Calculated properties

TiTaWRu intermetallic (space group P4mm)
functional: r2SCAN
resistivity at 300 K: 9.9 μΩ cm

Y4Al2O (space group I4/mmm), on the lattice of Y4In2O
functional: HSE12
calculated band gap: 0.00 eV

Mg3BN3 (space group P4/mmm)
functional: PBEsol
elastic constant C33: 266.0 GPa
elastic constant C44: 21.24 GPa
Poisson's ratio (Hill average): 0.312
longitudinal speed of sound in a polycrystal: 8.178 km/s
transverse speed of sound in a polycrystal: 4.274 km/s
elastic Debye temperature: 646.7 K

RbIF (space group I4/mmm)
functional: AM05
calculated smallest direct gap: 1.534 eV

B2AsSb (space group R3m), -1.5% uniaxial strain along [1-100]
functional: PBEsol
lowest optical phonon at the zone centre (negative if imaginary): 109.0 cm⁻¹
mean lattice thermal conductivity at 300 K: 293.7 W/(m K)
lattice thermal conductivity across the c axis at 300 K: 343.4 W/(m K)
lattice thermal conductivity along the c axis at 300 K: 194.2 W/(m K)
mean lattice thermal conductivity at 300 K with a single isotope of each element: 366.0 W/(m K)

Rb2ZnCl2Br2 (space group I4/mmm)
functional: HSE06
remark: without LO-TO splitting
top optical phonon: 184 cm⁻¹

iridium silicide (Ir2Si) (space group P-62m)
functional: PBEsol+SOC
density of states within about 0.2 eV of the Fermi level: 0.860 states/eV per atom

strontium oxide (SrO2) (space group Cmcm)
functional: rVV10
calculated band gap: 2.32 eV

AlBSb2 (space group Pmn21)
functional: mTASK
calculated smallest direct gap: 0.505 eV

B2PAs (space group Pmc21)
functional: PBEsol+D3(BJ)
volume: 12.3 Å³ per atom

Na3Ag2F4Br (space group Cm)
functional: r2SCAN
remark: doubtful: the cell and its end members may not have kept one structure
energy of mixing from Ag5F4Br and Na5F4Br in the I4/m structure: 11.65 meV/atom

Nb3TiCN2 (space group Imm2)
functional: HSE06
density of states within about 0.2 eV of the Fermi level: 0.333 states/eV per atom

ordered Ge0.5Sn0.5 (space group Pmma)
functional: HSE06
calculated band gap: 0.00 eV

cadmium mercury zinc telluride (Cd2HgZnTe4) (space group Cm)
functional: r2SCAN
hole mass (harmonic mean over directions): 0.162 m_e

BaSrWMoO8 (space group I-4)
functional: r2SCANh
volume: 15.7 Å³ per atom

yttrium copper telluride (YCuTe2) (space group P-3m1)
functional: PBEsol
elastic constant C44: 30.83 GPa
Poisson's ratio (Hill average): 0.316
longitudinal speed of sound in a polycrystal: 3.792 km/s
transverse speed of sound in a polycrystal: 1.968 km/s
elastic Debye temperature: 225.4 K

lanthanum molybdenum oxide (La6MoO12) (space group R-3), under 2 GPa pressure
functional: r2SCAN
remark: without LO-TO splitting
top optical phonon: 732 cm⁻¹

lithium tantalum selenide (LiTaSe3) (space group R3c)
functional: HISS
remark: doubtful: the cells may differ in a second way, such as a distortion that only some of them made, so their differences needn't come from the stated change
calculated band gap: 1.51 eV

SnC (space group P42/mnm), +1% uniaxial strain along [001], other dimensions held
functional: PBEsol
energy relative to the unstrained cell: 1.427 meV/atom
uniaxial stress, positive in tension: 2.712 GPa

KLuO2 (space group R-3m)
functional: HSE06
calculated band gap: 5.38 eV

NiAs-type IrSn (space group P63/mmc)
functional: PBEsol
volume: 19.2 Å³ per atom
experimental value: volume 19.05 Å³/atom (diffraction)

MgZn3Ge4As8 (space group P1)
functional: PET-OMat-S (machine-learned potential)
volume: 24.1 Å³ per atom

RbVOCl4 (space group C2)
functional: r2SCAN
remark: doubtful
mean electron mass: 3.36 electron masses

stannite Cu2ZnGeS4, ε_[001] = +0.8%, uniaxial
functional: MACE-MPA-0+D3(BJ) (machine-learned potential)
lowest optical phonon at the zone centre (negative if imaginary): 72.82 cm⁻¹

Sb6WO12 (space group R-3)
functional: r2SCAN
remark: doubtful
mean electron mass: 1.28 electron masses

A-type Y2O3 (space group P-3m1), +0.75% uniaxial strain along [1-100]
functional: r2SCAN
energy relative to the unstrained cell: 0.172 meV/atom
uniaxial stress, positive in tension: 0.584 GPa

Mg2RuGa3 intermetallic (space group R-3m)
functional: LDA
density of states within about 0.2 eV of the Fermi level: 0.386 states/eV per atom

CuRh2Pt intermetallic (space group I4/mmm)
functional: OFR2
mean Fermi velocity: 2.732 10⁵ m/s

GeSi5 (space group I-4m2), ε_[110] = -3%, uniaxial
functional: r2SCAN
energy relative to the unstrained cell: 7.484 meV/atom
uniaxial stress, positive in tension: -3.788 GPa

sodium nickel zinc oxide (Na2NiZnO4) (space group P2/m), ε_[100] = +1.2%, uniaxial
functional: r2SCAN
volume: 10.1 Å³ per atom

Ta3Cu intermetallic (space group P4/mmm)
functional: r2SCAN
remark: without LO-TO splitting
top optical phonon: 181 cm⁻¹

Ru3IrGeSi3 (space group R3)
functional: r2SCAN
energy of formation: -0.52 eV per atom